tetragonal Fe2MnNi5Pt4 (P4mm) (under uniaxial strain of +1.5% in the [001] direction) was studied in PBEsol, where its net magnetic moment equals 1.17 μB per atom.

trigonal Co3NiPbSi (P3m1) (under uniaxial strain of -0.5% in the [0001] direction) was studied in r2SCAN+rVV10, where its net magnetic moment equals 0.61 μB per atom.

B2 iron monoaluminide ((110) in-plane biaxial strain of +2%) was studied in PBEsol, where its net magnetic moment equals 0.36 μB per atom.

Within PBE, tetragonal FeO2SSr (P4/mmm) is found to have a net magnetic moment of 0.71 μB per atom.

Within r²SCAN, orthorhombic FeNiPd (Imm2) is found to have a net magnetic moment of 1.35 μB per atom.

Within LDA, orthorhombic CSiSnV (Pmm2) (remark: not the ground state) is found to have a net magnetic moment of 0.20 μB per atom.

orthorhombic CoHf2Ni3Si4 (C222) ((100) in-plane biaxial strain of -1.5%) was studied in PBE, where its net magnetic moment equals 0.08 μB per atom.

full-Heusler Co2FeGe was studied in LDA, where its net magnetic moment equals 1.33 μB per atom. As measured, Co2FeGe (Fm-3m) has a saturation moment per atom of 1.385 μB (full-Heusler).